Calculated properties

Al5PAs4 (space group No. 119), (100) slab, slab thickness = 8.0 Å by PBEsol → avg. NN distance rNN 2.410 Å, film thickness (nucleus to nucleus) 6.566 Å, closest atom–atom distance 2.338 Å
BaCaF4 (space group No. 166), (11-20) slab, slab thickness = 4.1 Å by PBEsol → avg. NN distance rNN 2.300 Å, film thickness (nucleus to nucleus) 2.311 Å, closest atom–atom distance 2.247 Å
NiAl2O4 (space group No. 227), antimony on the nickel site, 1 of 4 replaced by PBEsol → DOS within ~0.4 eV of EF 0.317 states/eV per atom, electron spin polarization in an energy window around EF -98.26 %, net magnetic moment of the simulation cell (spin only) 4.999 μ_B, largest single-site spin moment (m_max) 1.447 μ_B
MnCo2Ni (space group No. 25), (110) slab, slab thickness = 8.2 Å by r²SCAN+rVV10 → vacuum work function 4.79 eV
rhombohedral Al4C3 by PBEsol → average volume per atom 11.5 A^3/atom [observed: volume 11.42 Å³/atom (diffraction)]
hcp Y, (10-10) slab, slab thickness = 15.6 Å by PBE → DOS within ~0.2 eV of EF 1.906 states/eV per atom
Fe2CoPd (space group No. 123) by PBEsol → single-crystal elastic constant C12 105.9 GPa, single-crystal elastic constant C13 175.9 GPa, single-crystal elastic constant C33 276.2 GPa, single-crystal elastic constant C44 110.3 GPa, largest single-site spin moment (m_max) 2.794 μ_B
cubic Ag2O by PBE+D3(BJ) (remark: doubtful: it includes the strain energy of another functional's geometry) → ΔEf 0.01 eV atom⁻¹ [observed: formation enthalpy -31 kJ/mol (cubic, 298 K)]